DFT (PBE) predicts that rock-salt AgCl (+3% biaxial strain parallel to (110)) has a total energy per atom referenced to zero strain of 3.457 meV per atom and an average of the two in-plane principal stresses (tension taken as positive) of 1.010 GPa.

DFT (r2SCAN) gives strontium ruthenium tin oxide (Sr₂RuSnO₆) [#123] (P = 8 GPa) (remark: not the ground state; doubtful) a net magnetic moment μ of 0.20 μB/atom.

DFT (r2SCAN) predicts that HfSnSi2O8 [P3] has a direction-averaged hole mass mh (harmonic mean) of 1.587 m_0.

DFT (r2SCAN) gives Cu [#225] (uniaxial strain ε = +0.8% along [110]) an average volume per atom of 11.5 Å^3/atom. Experimentally, unstrained Cu (Fm-3m) has a volume of 11.49 Å³/atom (180 K, diffraction).